Calculated properties

When a (100)-oriented surface of URu2Si2 [I4/mmm, no. 139] (6.2 Å slab) is calculated with PBEsol (remark: not the ground state), the work function is 4.33 eV. When Ca2Pd4Ga3Sb [P-4m2, no. 115] is calculated with PBEsol, the density of states N(E) averaged over approximately EF ± 0.4 eV is 0.472 states/eV per atom. We ran HSE12 on neutral antisite Si on the Sn sublattice (Si_Sn) (site 1 of 2) in Sn3Si11 [I-4m2, no. 119] (28-atom supercell) and found that its computed largest energy gap near the Fermi level is 0.979 eV and its computed energy separation between the highest filled and lowest empty states is 0.979 eV. When Nb5Mo4Ru [P4/mmm, no. 123] is calculated with SevenNet-l3i5 (machine-learned potential), the modulus of rigidity (Hill average) is 40.55 GPa, the Hill-averaged Young's modulus is 114.8 GPa, the single-crystal elastic constant C11 is 281.1 GPa, the single-crystal elastic constant C12 is 208.9 GPa, the single-crystal elastic constant C13 is 200.4 GPa and the single-crystal elastic constant C33 is 272.9 GPa. When the (100) surface of K2NaSbO4 [I-4] (12.2 Å film) is calculated with HISS+SOC, the conduction band minimum below the vacuum level is 2.71 eV. We ran BEEF-vdW on a (100)-oriented surface of Y4ScSb5 [I4/m, no. 87] (19.1 Å slab) and found that its work function is 4.35 eV. We ran optPBE-vdW on KOsF6 (potassium hexafluoroosmate(V)) [R-3, no. 148] and found that its computed Eg is 1.20 eV. We ran HSE06 on ErPdAsP [P4/nmm, no. 129] and found that its density of states N(E) averaged over approximately EF ± 0.2 eV is 0.576 states/eV per atom, its degree of spin polarisation around EF is -13.90 % and its maximum spin magnetic moment on a single atom is 3.028 μB. When neutral H in an interstitial position (H_i) in Sc8C2O [C2/m, no. 12] (relative to the pure elements, supercell of 33 atoms) is calculated with PET-OMAD-S (machine-learned potential), the E_f is -0.94 eV. When a neutral In-site vacancy (V_In) in ScIn2Hf4N7 [C2/m, no. 12] (28-atom supercell) is calculated with r²SCAN, the density of states N(E) averaged over approximately EF ± 0.4 eV is 0.199 states/eV per atom. We ran MACE-MPA-0 (machine-learned potential) on a neutral Ta-site vacancy (V_Ta) in Ta2Pd9Zn [P4/mmm, no. 123] (relative to the pure elements, supercell of 24 atoms) and found that its E_f is 2.28 eV. We ran r²SCAN on Rb2KCu3As2 [R-3m, no. 166] and found that its single-crystal elastic constant C33 is 49.14 GPa, its single-crystal elastic constant C44 is 10.73 GPa, its isotropic Poisson ratio (VRH) is 0.357, its polycrystalline longitudinal elastic wave velocity vl is 2.857 km s⁻¹, its shear sound speed (polycrystalline) is 1.347 km s⁻¹ and its Debye temperature from elastic wave velocities is 151.1 K. When Hf2Ni3CuAl2 [P3m1, no. 156] is calculated with HSE06, the density of states N(E) averaged over approximately EF ± 0.4 eV is 0.347 states/eV per atom. When Fe2Zr3Si4 [C2/m, no. 12] is calculated with r²SCAN, the lattice parameter a is 9.873 Å, the b-axis lattice constant is 3.913 Å, the c-axis lattice parameter is 7.528 Å, the density is 5.992 g/cm^3, the nearest-neighbor distance averaged over all atoms is 2.413 Å and the conventional-cell β is 108.5 °. We ran HISS on ScPdGa [P-6m2, no. 187] and found that its density of states N(E) averaged over approximately EF ± 0.4 eV is 0.404 states/eV per atom. We ran PBEsol on PdPtNi2Si4 [Pm, no. 6] and found that its cell volume per atom is 13.3 A^3/atom. We ran HSE06 on Cr on the Pd site (Cr_Pd) (site 2 of 3) in tetragonal palladium sulfide (1/16 substitution) and found that its computed largest energy gap near the Fermi level is 0.965 eV, its computed energy separation between the highest filled and lowest empty states is 0.965 eV, its total spin moment per cell is 4 μB and its maximum spin magnetic moment on a single atom is 3.559 μB. In the lab, undoped PdS (P42/m) shows an optical gap of 1.6 eV (at an unstated temperature). When a (110)-oriented surface of ScAgF4 [P21/c, no. 14] (9.7 Å slab) is calculated with HSE06, the computed Eg is 4.37 eV. We ran r²SCAN on a (110)-oriented surface of PdAu8 [I4/mmm, no. 139] (18.2 Å slab) and found that its nearest-neighbor distance averaged over all atoms is 2.861 Å, its film thickness t from the outermost nuclear positions is 16.31 Å and its shortest interatomic distance is 2.846 Å. When neutral antisite Sc on the Pt sublattice (Sc_Pt) in Sc4IrPt2Zn [R-3m, no. 166] (32-atom supercell) is calculated with LDA, the density of states N(E) averaged over approximately EF ± 0.4 eV is 0.723 states/eV per atom. We ran PBEsol on a (010)-oriented surface of ordered Cd0.5Zn0.5S [Cm, no. 8] (9.8 Å slab) and found that its surface formation energy is 0.46 J m⁻². We ran mBEEF on a neutral O vacancy (next to 3 Mg and 1 Sn) in Mg3ZnSn2O8 [Imm2] (28-atom cell, from the pure elements) (remark: doubtful: it includes the strain energy of another functional's geometry) and found that its E_f is 5.19 eV. When a neutral In vacancy in InGa3Al4As8 [Pm] (64-atom cell, from the pure elements) is calculated with r²SCAN+D4 (remark: doubtful: it includes the strain energy of another functional's geometry), the E_f is 3.61 eV. When Fe on the Ir site (Fe_Ir) in Cu3Au-type VIr3 (dopant: Fe, 4.17%) is calculated with r²SCAN, the lattice parameter a is 3.799 Å, the doped-site bond distance d_avg, averaged over the 12 nearest neighbours is 2.647 Å and the relative change in volume per atom is -0.821 %.